Simulation summary

crystal	symmetry	case	method	remark	volume [Å³ per atom]	lab value
rhombohedral GeSe	-	-	DFT (LDA)	-	21.4	GeSe (Pnma): volume = 22.91 Å³/atom (diffraction)
HfSe2	P21/c	-	PET-OMAD-S (machine-learned potential)	-	22.1	-
Sn4AsF4Cl	Cm	at 4.5 GPa	DFT (LDA)	-	17.4	-
gamma-MoC	P-6m2, no. 187	pressure: 6 GPa	DFT-PBE	-	10.2	-
rhombohedral InGaNAs	R3m, no. 160	-	DFT-PBEsol	-	15.7	-
cubic intermetallic MnZn<sub>4</sub>	Im-3m, no. 229	-	DFT-PBEsol	not the ground state	17.8	-
orthorhombic AlBNP	Amm2, no. 38	-	r²SCAN+rVV10	-	15.2	-
orthorhombic manganese iron germanide (Mn<sub>2</sub>FeGe)	Ama2, no. 40	-4.5% [001] uniaxial strain	SevenNet-0 (machine-learned potential)	-	11.6	-
Li2SbAsO6	R3	-	SevenNet-l3i5 (machine-learned potential)	-	10.9	-
tetragonal intermetallic AgCu<sub>11</sub>Al<sub>4</sub>	P-4m2, no. 115	(001)-plane biaxial strain: +1.5%	PET-OMAD-S (machine-learned potential)	-	12.4	-
Ga2CS	R3m	-	AM05	-	16.2	-
monoclinic hafnium zirconium tin sulfide (HfZrSn<sub>2</sub>S<sub>8</sub>)	C2/m, no. 12	+0.5% [010] uniaxial strain	MACE-MPA-0+D3(BJ) (machine-learned potential)	-	22.9	-
trigonal calcium copper aluminum antimonide (CaCuAlSb<sub>2</sub>)	P3m1, no. 156	(0001)-plane biaxial strain: -0.75%	DFT-PBEsol	-	25.0	-
Co7Cu3	Amm2	-1% uniaxial strain along [010]	PET-OMat-S (machine-learned potential)	-	11.1	-
monoclinic copper zinc chloride (Cu<sub>2</sub>ZnCl<sub>6</sub>)	C2/m, no. 12	-	optB88-vdW	-	20.2	-
tetragonal Li<sub>2</sub>CdSiSe<sub>4</sub>	I-4, no. 82	(001)-plane biaxial strain: -1.2%	PET-OMat-S (machine-learned potential)	-	24.7	-
orthorhombic lanthanum nickel vanadium oxide (LaNi<sub>2</sub>VO<sub>7</sub>)	Pmmn, no. 59	-	PBE+U	-	13.4	-
tetragonal intermetallic CoAgAl<sub>2</sub>	P4/mmm, no. 123	NSP calculation	DFT-r2SCAN	-	13.7	-
wurtzite BN	-	-	DFT (LDA)	-	5.8	BN (F-43m): volume = 5.91 Å³/atom (diffraction)
trigonal gallium aluminum nitride (GaAlN<sub>2</sub>)	P3m1, no. 156	-	PET-MAD-S 1.6 (machine-learned potential)	-	10.9	-
rock-salt HfN	Fm-3m, no. 225	-	DFT-r2SCAN	-	11.5	volume = 11.53 Å³/atom (diffraction)
CaCu5-type LaCo<sub>5</sub>	-	pressure: 12 GPa	DFT-r2SCAN	-	13.5	LaCo5 (P6/mmm) at ambient pressure: volume = 14.96 Å³/atom (diffraction)
hcp Co	P63/mmc	-	MS2	-	10.4	volume = 11.07 Å³/atom (diffraction)
monoclinic Y<sub>2</sub>TaSbO<sub>8</sub>	Cm, no. 8	-	MACE-MPA-0 (machine-learned potential)	-	13.5	-